Computed values

When dolomite-type BaB2SnO6 (-0.5% isotropic strain within the (0001) plane) is calculated with DFT (PBEsol), the cell volume per atom is 12.8 Å³/atom. We ran DFT (r2SCAN) on CrMn2Si [Fm-3m, cubic] (at the lattice parameters of WMn2Si) (remark: doubtful) and found that its average nearest-neighbor distance is 2.492 Å and its mean distance d_avg of the 8 nearest atoms from the Cr site is 2.492 Å. We ran WC on Cs2Na3LiAsP [Pm] and found that its cell volume per atom is 30.4 Å³/atom. When Sn2GaSbS5 [R3m, rhombohedral] is calculated with hybrid DFT (HSE06) (remark: doubtful: it includes the strain energy of another functional's geometry), the ΔHf is -0.31 eV/atom. We ran r2SCAN+rVV10 on MoGeAs [P3_212, trigonal] and found that its cell volume per atom is 15.6 Å³/atom. When Ti4Cr [I4/m] (+3% biaxial strain in the (001) plane) is calculated with DFT (r2SCAN), the cell volume per atom is 16.6 Å³/atom. As measured, Al0.8In0.2N (alloy, P63mc) has a band gap of 4.24 eV (film, along c, 300 K, spectroscopic ellipsometry). When InAl4N5 [Imm2] is calculated with DFT (PBEsol), the calculated electronic band gap is 2.14 eV. When HfAlC2 [P4/mmm, tetragonal] is calculated with hybrid DFT (HSE06), the ΔHf is -0.04 eV/atom. When ScGaAl2N4 [Pmm2] (+4.5% biaxial strain in the (001) plane, other dimensions held) is calculated with DSH, the calculated minimum direct energy gap is 4.173 eV. When CdZn3Pb2O8 [R-3m, rhombohedral] is calculated with DFT (PBEsol), the cell volume per atom is 12.7 Å³/atom. When SrMgO4 [C2, monoclinic] is calculated with r2SCAN+D3(BJ)-ATM, the cell volume per atom is 12.1 Å³/atom. We ran DFT (PBEsol) on Hg3STe2 [C2, monoclinic] and found that its highest Γ-point phonon frequency of the simulation cell is 304.6 1/cm. We ran hybrid DFT (HSE06) on Mn2InGe [I4mm, tetragonal] (remark: doubtful: it relaxed to a cell whose proportions differ from the given one's by over 8%) and found that its calculated electronic band gap is 0.00 eV. We ran DFT (PBEsol) on AgLa2C3O9F [P-6m2, hexagonal] (remark: without LO-TO splitting) and found that its highest phonon wavenumber at q = 0 (without LO–TO splitting) is 1452 1/cm. We ran PET-OMat-S (machine-learned potential) on MgNbPt2 [P4/mmm, tetragonal] and found that its G_VRH is 85.11 GPa, its isotropic Young's modulus in the Voigt–Reuss–Hill (VRH) scheme is 216.4 GPa, its elastic stiffness constant C11 is 290.3 GPa, its elastic stiffness constant C12 is 70.10 GPa, its elastic stiffness constant C13 is 118.7 GPa and its elastic stiffness constant C33 is 226.0 GPa. When ordered In0.8Al0.2P [R3m, rhombohedral] is calculated with DFT (r2SCAN) (remark: without LO-TO splitting), the highest phonon wavenumber at q = 0 (without LO–TO splitting) is 439 1/cm. We ran SevenNet-0 (machine-learned potential) on Mg5InZn [P4/mmm, tetragonal] and found that its G_VRH is 11.07 GPa, its isotropic Young's modulus in the Voigt–Reuss–Hill (VRH) scheme is 30.27 GPa, its elastic stiffness constant C11 is 53.44 GPa, its elastic stiffness constant C12 is 30.26 GPa, its elastic stiffness constant C13 is 30.92 GPa and its elastic stiffness constant C33 is 49.86 GPa. We ran HISS on Si7Ge9 [P3m1] (+2.4% uniaxial strain along [0001]) and found that its calculated minimum direct energy gap is 1.459 eV, its energy relative to the unstrained structure is 7.750 meV atom⁻¹ and its longitudinal stress in uniaxial tension (+) or compression (−) is 4.810 GPa. When KAlO2 (potassium metaaluminate) [P-3m1, trigonal] is calculated with DFT (PBEsol) (remark: without LO-TO splitting), the highest phonon wavenumber at q = 0 (without LO–TO splitting) is 632 1/cm. We ran DFT (r2SCAN) on Al3GaC2O2 [Fmm2, orthorhombic] (uniaxial [010] strain of +1.6%, laterally clamped) and found that its static relative permittivity is 12.7. When In2Te3 (indium sesquitelluride) [I4_1md, tetragonal] is calculated with PET-OMat-S (machine-learned potential) (remark: without LO-TO splitting), the highest phonon wavenumber at q = 0 (without LO–TO splitting) is 192 1/cm. When TiSnTe4 [P3m1] (+1.5% biaxial strain in the (0001) plane) is calculated with hybrid DFT (HSE06), the density of electronic states g(E) within roughly 0.2 eV on either side of the Fermi level is 0.212 states/eV per atom. We ran DFT (r2SCAN) on TiNbAl [Imm2, orthorhombic] and found that its ΔHf is -0.27 eV/atom. When Si4C3Ge [Pmm2] is calculated with DFT (LDA), the density of electronic states g(E) within roughly 0.2 eV on either side of the Fermi level is 0.101 states/eV per atom.